- Sc3SiSe2 (C2/c): r²SCAN elongation of the crystal's equilibrium form 1.02, flatness of the minimum-surface-energy crystal shape 1, average surface energy γ_avg of the Wulff particle 0.672 J m⁻², formation energy of a 5-nanometer particle -1.417 eV per atom, degree of sphericity of the equilibrium crystal habit 0.81
- Hf6Sr24O35Te (P1), gap: HSE06, wavelength: 589, thickness: 500: r²SCAN calculated Kane energy E_P of the lowest direct interband transition 0.01 eV
- Ga5Co4Fe (P4/mmm), (110) surface: r²SCAN work function 4.83 eV
- Hg2GeTe4 (I-4): G0W0 with spin-orbit coupling calculated E_g 0.60 eV; vs experiment: band gap = 0.4 eV (polycrystal, Goldsmid-Sharp estimate from the measured Seebeck maximum)
- SnCd2GeN4 (Pmn21): HSE06 calculated E_g 0.96 eV
- Ga2Gd3 (P4/mbm): r²SCAN cell volume per atom 26.0 Å³ per atom; vs experiment: Ga2Gd3 (I4/mcm): volume = 25.62 Å³/atom (diffraction)
- BeRh2V (Fm-3m), (111) surface: r²SCAN surface energy per unit area 2.38 J m⁻²
- GaNi2Ho6 (Immm), (101) surface, no spin: r²SCAN work function 3.59 eV